First-principles data

Task: estimate the DFT-PBEsol result for zinc-blende ZnS (F-43m).
Answer: VRH shear modulus G 34.57 GPa, Hill Young's modulus E$_H$ 90.62 GPa, stiffness matrix element C11 107.6 GPa, stiffness matrix element C12 65.78 GPa, stiffness matrix element C44 48.40 GPa and VRH Poisson's ratio 0.311
Experimentally, ZnS (F-43m) has a shear modulus of 30.9 GPa (isotropic average of measured elastic constants), a Young's modulus of 74.5 GPa (Cleartran), a C11 of 104.6 GPa (zincblende, 300 K), a C12 of 65.3 GPa (single crystal, 300 K), a C44 of 44.6 GPa (cubic) and a Poisson's ratio of 0.29 (sphalerite, CVD material).

Task: estimate the DFT-PBEsol result for LuTlS$_2$ (No. 166).
Answer: VRH shear modulus G 31.39 GPa, Hill Young's modulus E$_H$ 78.79 GPa, stiffness matrix element C11 96.49 GPa, stiffness matrix element C12 25.98 GPa and stiffness matrix element C13 34.54 GPa